| Compound | Space group | System | Theory | Remark | Result | experiment |
|---|---|---|---|---|---|---|
| NW | P63mc, #186 | sulfur atom occupying a nitrogen lattice site (S_N), 1-in-18 replacement | DFT-PBE | - | near-Fermi-level density of states (DOS, window half-width ≈ 0.4 eV) 0.560 states/eV per atom | - |
| WC-type NNb(11-20) slab | - | 10.2 Å thick film | DFT (r2SCAN) | - | near-Fermi-level density of states (DOS, window half-width ≈ 0.2 eV) 0.432 states/eV per atom | - |
| arsenopyrite (AsFeS) | - | (001) slab, 5.3 Å thick film | PET-OMat-S (machine-learned potential) | - | surface energy σ 0.87 J m⁻² | - |
| CMo2 | Pbcn, #60 | - | SevenNet-l3i5 (machine-learned potential) | - | formation energy per atom -0.20 eV/atom | formation enthalpy -52.3 kJ/mol (orthorhombic, 298 K) |
| monoclinic AlGaO3 | - | - | DFT-PBE | - | theoretical VBM–CBM gap 2.95 eV | AlGaO3 (alloy, R-3c): band gap 6.45 eV (film, XPS energy-loss onset) |
| ordered Sn0.25Ge0.125Si0.625 | P-42m, #111 | neutral antisite tin on the germanium sublattice (Sn_Ge), relative to the pure elements, supercell of 32 atoms | DFT (r2SCAN) | - | energy of formation 0.19 eV | - |
| cristobalite O2Si(001) slab | P41212, #92 | 5.2 Å thick film | r²SCAN+D3(BJ) | doubtful: it includes the strain energy of another functional's geometry | surface energy σ 2.28 J m⁻² | O2Si (amorphous): mean surface energy 0.26 J/m² (296 K, total surface energy, anhydrous, heat of solution) |
| orthorhombic GeS | Pnma, #62 | freestanding sheet, 2-layer | HSE06@PBE | - | IP 5.27 eV | GeS (orthorhombic layered, Pnma): ionisation energy 5.74 eV (XPS) |